Calculated properties

## SrCaO2 (I4_1/amd)
DFT (LDA) results
mean electronic relative permittivity: 3.875
long-wavelength refractive index (mean over directions): 1.968
birefringence (extraordinary less ordinary index): 0.001

## BaTiO3 (R-3)
AK13 results
mean electronic relative permittivity: 4.448
long-wavelength refractive index (mean over directions): 2.109
birefringence (extraordinary less ordinary index): -0.172
expt.: BaTiO3 (P4mm): size of the birefringence 0.097 (single crystal, at 450 nm); BaTiO3 (perovskite, P4mm): refractive index 2.4; BaTiO3 (tetragonal perovskite, P4mm): electronic permittivity 5.3 (single crystal, ellipsometry)

## Cs2Ag2ThS4 (C2/m)
r²SCAN+D4 results
mean electronic relative permittivity: 4.979
long-wavelength refractive index (mean over directions): 2.231

## AgAlSTe (I2_12_12_1)
DFT-r2SCAN results
mean electronic relative permittivity: 6.463
long-wavelength refractive index (mean over directions): 2.542

## BaCuBSe3 (C2/m)
DFT-PBEsol results
remark: doubtful
mean electronic relative permittivity: 8.514
long-wavelength refractive index (mean over directions): 2.918

## CaMg5As4 (P-3m1)
DFT-PBEsol results
remark: doubtful
mean electronic relative permittivity: 10.03
long-wavelength refractive index (mean over directions): 3.167

## Zr2Pt2GaP (I-42d)
DFT-PBEsol results
remark: doubtful
mean electronic relative permittivity: 17.98
mean lattice thermal conductivity at 300 K: 7.504 W/(m K)
lattice thermal conductivity across the c axis at 300 K: 7.726 W/(m K)
lattice thermal conductivity along the c axis at 300 K: 7.060 W/(m K)
mean lattice thermal conductivity at 300 K with a single isotope of each element: 7.605 W/(m K)
long-wavelength refractive index (mean over directions): 4.241

## Mg2HfTiN4 (P2/m)
DFT-PBEsol results
remark: doubtful
mean electronic relative permittivity: 9.989
long-wavelength refractive index (mean over directions): 3.161

## ZnCd3Te4 (P3m1)
r²SCAN+D3(BJ)-ATM results
remark: doubtful
mean electronic relative permittivity: 7.419
long-wavelength refractive index (mean over directions): 2.724

## Ag2PbSiS2Se2 (Fmm2)
DFT-PBEsol results
remark: doubtful
mean electronic relative permittivity: 9.084
long-wavelength refractive index (mean over directions): 3.014

## MgCdZn2Se2S2 (C2)
DFT-PBEsol results
mean electronic relative permittivity: 6.140
long-wavelength refractive index (mean over directions): 2.478

## CsK2Au3Bi2 (R-3m)
DFT-PBEsol results
remark: doubtful
mean electronic relative permittivity: 12.86
long-wavelength refractive index (mean over directions): 3.586

## Ba4PTe2I (I4/mmm)
DFT-PBEsol results
remark: doubtful
mean electronic relative permittivity: 6.817
long-wavelength refractive index (mean over directions): 2.611

## LiNbO3-type MgTiO3 (R3c)
DFT-PBEsol results
mean electronic relative permittivity: 5.158
mean lattice thermal conductivity at 300 K: 11.60 W/(m K)
lattice thermal conductivity across the c axis at 300 K: 11.68 W/(m K)
lattice thermal conductivity along the c axis at 300 K: 11.44 W/(m K)
mean lattice thermal conductivity at 300 K with a single isotope of each element: 11.72 W/(m K)
long-wavelength refractive index (mean over directions): 2.271
expt.: MgTiO3 (R-3): thermal conductivity 7.53 W/(m K) (commercial dielectric ceramic grade), thermal conductivity 6.7 W/(m K) (ceramic, 298 K, 1.7% porosity); MgTiO3 (geikielite (hexagonal), R-3): refractive index 2.19 (mean index)

## MgZn7O8 (P3m1), +3% isotropic strain within the (0001) plane
DFT-PBEsol results
remark: doubtful
mean electronic relative permittivity: 4.809
long-wavelength refractive index (mean over directions): 2.193

## Cd2HgZn3S6 (P3m1), +2% biaxial strain in the (10-10) plane
DFT-PBEsol results
remark: doubtful
mean electronic relative permittivity: 7.011
long-wavelength refractive index (mean over directions): 2.648

## Cs2H2FCl3 (Fmm2), uniaxial strain ε = +2.4% along [100]
DFT-PBEsol results
mean electronic relative permittivity: 2.427
long-wavelength refractive index (mean over directions): 1.558

## In2GaAl3N6 (P3m1)
DFT-PBEsol results
remark: doubtful
mean electronic relative permittivity: 6.108
mean lattice thermal conductivity at 300 K: 66.07 W/(m K)
lattice thermal conductivity across the c axis at 300 K: 86.57 W/(m K)
lattice thermal conductivity along the c axis at 300 K: 25.08 W/(m K)
mean lattice thermal conductivity at 300 K with a single isotope of each element: 68.41 W/(m K)
long-wavelength refractive index (mean over directions): 2.471

## Rb2NaIrCl6 (Fm-3m)
DFT-PBEsol results
mean electronic relative permittivity: 3.227
long-wavelength refractive index (mean over directions): 1.796
birefringence (extraordinary less ordinary index): 0.000

## Mg2AgInSe4 (I-42m), +1.5% isotropic strain within the (100) plane
EV93 results
mean electronic relative permittivity: 5.493
long-wavelength refractive index (mean over directions): 2.344

## La4Ga4O4Se3S5 (Pm)
DFT-PBEsol results
mean electronic relative permittivity: 7.644
long-wavelength refractive index (mean over directions): 2.765

## CsIO3 (R3m)
DFT-PBEsol results
mean electronic relative permittivity: 3.699
long-wavelength refractive index (mean over directions): 1.923
birefringence (extraordinary less ordinary index): -0.134

## ZnHfO3 (R3c)
DFT-r2SCAN results
mean electronic relative permittivity: 4.383
long-wavelength refractive index (mean over directions): 2.094
birefringence (extraordinary less ordinary index): -0.031

## Cs2Mg2SbBi (P4mm)
DFT-PBEsol results
remark: doubtful
mean electronic relative permittivity: 8.758
mean lattice thermal conductivity at 300 K: 1.988 W/(m K)
lattice thermal conductivity across the c axis at 300 K: 2.645 W/(m K)
lattice thermal conductivity along the c axis at 300 K: 0.673 W/(m K)
mean lattice thermal conductivity at 300 K with a single isotope of each element: 2.017 W/(m K)
long-wavelength refractive index (mean over directions): 2.959